Computed values

We ran r2SCAN on Co4Al13 (C2/m) and found that its volume is 13.9 Å3/atom. In the lab, Co4Al13 (Pmn21) shows a volume of 14.27 Å³/atom (diffraction).
When Rb3GeS3 (C2/m) is calculated with r²SCAN+rVV10, the linear pressure coefficient of E_g is 59.8 meV/GPa, the computed band gap volume deformation potential is -1.35 eV, the computed change in the smallest direct energy gap per unit volumetric strain is -1.64 eV and the B is 22.6 GPa.
When NbRuIrPt (Pmmm) is calculated with r2SCAN, the bulk modulus B is 307 GPa.
When MnHCl3 (P-1) is calculated with r²SCAN+U+rVV10 shifted to the HSE06 gap, the principal refractive index at 589 nm (36° from b) is 1.73, the n(589 nm) at 32° from the a axis is 1.76 and the principal refractive index at 589 nm (54° from b) is 1.88.
When Fe2IrPt2 (Immm) is calculated with r2SCAN, the Fe-site μ_spin magnitude (incl. SOC) is 3.32 μB and the Pt-site μ_spin magnitude (incl. SOC) is 0.21 μB.
When TlSrF3 (R3c) is calculated with r²SCAN shifted to the HSE06 gap, the optical absorption edge at 1 μm⁻¹ (direct transitions only) is 5.64 eV, the computed absorption edge offset above E_g is 0.14 eV, the optical absorption edge at 10 μm⁻¹ (direct transitions only) is 5.74 eV, the α_dir(589 nm) is 0.00 per μm and the photovoltaic efficiency limit of a 0.5 μm film from direct optical transitions is 0.0 %.
We ran r²SCAN+U+rVV10 on Tl2MnI5 (P1) and found that its mean Bader charge on thallium atoms is 0.61 e, its mean Bader charge on manganese atoms is 1.17 e and its mean Bader charge on iodine atoms is -0.48 e.
When PrCoGe2 (Cmcm) is calculated with r2SCAN, the ρλ product along the least favorable axis is 52.8 ×10⁻¹⁶ Ω m².
When CsNaZrSe3 (Cmcm) is calculated with r²SCAN+rVV10, the mean Bader basin volume V_Bader of Cs is 41.4 Å^3, the mean Bader basin volume V_Bader of Na is 9.6 Å^3, the mean Bader basin volume V_Bader of Zr is 14.8 Å^3 and the mean Bader basin volume V_Bader of Se is 42.3 Å^3.
We ran r2SCAN on La2Pd2Ga3 (C2/m) and found that its intraband plasma frequency is 3.79 eV, its √⟨v_F²⟩ is 4.96 ×10⁵ m/s, its ρ·λ is 18.1 ×10⁻¹⁶ Ω m², its minimum plasma frequency is 3.38 eV, its highest plasma frequency ω_p in any direction is 4.29 eV and its resistivity–mean free path product along the best axis is 13.8 ×10⁻¹⁶ Ω m².
When BaBi2CoO2(PO4)2 (P2_1/c) is calculated with r²SCAN+U, the site-projected magnetic moment of Co is 2.63 μB.
We ran r²SCAN+rVV10 on YbBr3 (C2/m) and found that its effective mass of holes at 10° to the a-axis is 1.5 m₀, its b-axis hole mass m_h,b is 1.9 m₀ and its hole effective mass m_h* at 10° from the (001) normal is 4.8 m₀.